DFT results

Calculations on BaPd2SbBi (space group Pmm2) (+2.4% biaxial strain in the (001) plane) with PBE yield a first-shell Pd bond distance (max.) of 2.849 Å and a (001) out-of-plane strain of -2.630 %. Calculations on ordered Sn0.5Si0.5O2 (space group R-3m) (at 8 GPa) with PBEsol yield an atomic volume of 21.0 A^3/atom. With PBE, we obtain for Sn2CSi5 (space group Cmm2) a ΔHf of 0.38 eV atom⁻¹. Calculations on elpasolite caesium lithium yttrium chloride (space group Fm-3m) with PBEsol yield an atomic volume of 27.8 A^3/atom. Experimentally, it has a volume of 28.82 Å³/atom (diffraction). With PBEsol, we obtain for MgZnO2 (space group C2/m) a minimum first-shell distance around Zn of 2.127 Å and a first-shell Zn bond distance (max.) of 2.138 Å. With r2SCAN, we obtain for Na2LiTlF6 (space group Fm-3m) an atomic volume of 13.8 A^3/atom. With PET-OMAD-S (machine-learned potential), we obtain for Ga7BP8 (space group Pm) a minimum optical phonon frequency ω_min at the Γ point (imaginary modes negative) of 78.19 cm-1. With PBEsol, we obtain for InAl2Sb3 (space group P3m1) a calculated energy band gap of 0.44 eV. With rigid-ion Morse (force field), we obtain for tetragonal strontium zirconium trioxide (space group I4/mcm) (+2.4% biaxial strain in the (001) plane) an atomic volume of 14.7 A^3/atom. As measured, unstrained SrZrO3 (Pnma) has a volume of 13.79 Å³/atom (diffraction). With PET-OMat-S (machine-learned potential), we obtain for TiSiC2 (space group P63mc) a modulus of rigidity (Hill average) of 79.76 GPa, a Young's modulus E in the Hill approximation of 208.4 GPa, an elastic stiffness c11 of 328.0 GPa, an elastic stiffness c12 of 107.1 GPa, an elastic stiffness c13 of 121.6 GPa and an elastic stiffness c33 of 264.2 GPa. Calculations on CdCl2-type nickelous chloride (space group R-3m) with r2SCAN yield a largest atomic spin magnetic moment of 1.599 Bohr magnetons. In the lab, it shows an ordered moment of 2.11 μB (for Ni). Calculations on PtGeO2 (space group P4mm) with r2SCAN+rVV10 yield a hole effective mass mh* harmonically averaged over directions of 1.210 m₀.